Simulation summary

At the LDA level, SnKS₂ [R-3m, No. 166] shows a V/N of 24.3 Å^3/atom. Experiment gives SnKS2 (R-3m) a volume of 24.89 Å³/atom (diffraction).

According to PBEsol, Mo₃Se₂S₂ [C2/m, No. 12] (cell parameters taken from Bi₃Se₂S₂) has an average DOS within approximately ±0.2 eV of the Fermi level of 0.494 states/eV per atom, a spin polarization around the Fermi energy of 59.47 % and a largest on-site spin moment of 3.421 Bohr magnetons.

At the PET-OMat-S (machine-learned potential) level, NiPdLa₂Sb₂ [P-6m2, No. 187] shows an elastic constant C44 of 34.76 GPa, a ν_VRH of 0.333, a polycrystalline P-wave velocity of 3.895 km/s, an aggregate shear-wave velocity VS of 1.947 km/s and a Debye temperature from elastic constants of 223.1 K.

According to HSE06, TaBiBa₂O₆ [C2/m, No. 12] (-1.5% [010] uniaxial strain) has a calculated direct band gap of 3.482 eV, a total energy per atom referenced to zero strain of 1.954 meV atom⁻¹ and a uniaxial normal stress (compression negative) of -2.454 GPa. In the lab, TaBiBa2O6 (R-3) shows a band gap of 3.2 eV (film, 40 nm, optical absorption).